With r²SCAN+D3(BJ), we obtain for the neutral N vacancy (site 3 of 8) in ordered In0.25Al0.75N in Pm, #6 (calculated in a cell of 32 atoms) a net spin magnetic moment per cell of 1 Bohr magnetons and a maximum local spin moment of 0.088 Bohr magnetons. Calculations on the neutral Pt vacancy (next to 12 Pt) in SnPt7 in Fm-3m, #225 (calculated in a cell of 32 atoms) with r2SCAN yield an average outward movement of the atoms coordinating the defect site of -0.059 Å and a largest host-atom relaxation distance of 0.059 Å. Calculations on a neutral As vacancy in Cs2K2HgAs2 in R-3m (28-atom cell) with MS-B86bl (remark: doubtful: the moment doesn't fit the electron count, so bands are partly filled on this k-mesh) yield a net spin magnetic moment per cell of 0.750 Bohr magnetons and a maximum local spin moment of 0.016 Bohr magnetons. Calculations on an Y dopant on a Ba site in BaH5O3Cl in P4/nmm, #129 (1 in every 4 substituted) with r²SCAN+D3(BJ) yield a ΔE_sub of 2.8 eV. With HSE12s, we obtain for dicopper oxide in Cmcm, #63 a calculated smallest valence-to-conduction band gap at the same k-point of 2.608 eV. When Cu2O (cuprite, Pn-3m) is measured, the band gap is 2.17 eV (single crystal, 1.2 K, optical absorption). Calculations on a sheet of GaS2 in P-1 (3 layers) with MGGAC yield a valence band maximum below the vacuum level of 5.6 eV. Calculations on a (100) slab of ordered PbSe0.4Te0.6 in Immm, #71 (thickness t = 4.4 Å) with HSE06 (remark: doubtful: the cell's symmetry or starting geometry may have kept it from a lower structure) yield a distance between the top and bottom atomic planes of the slab of 2.350 Å. With r²SCAN+rVV10, we obtain for a B dopant on a Zn site in zinc metagermanate in Pnma, #62 (1 in every 8 substituted) a ΔE_sub of 1.4 eV.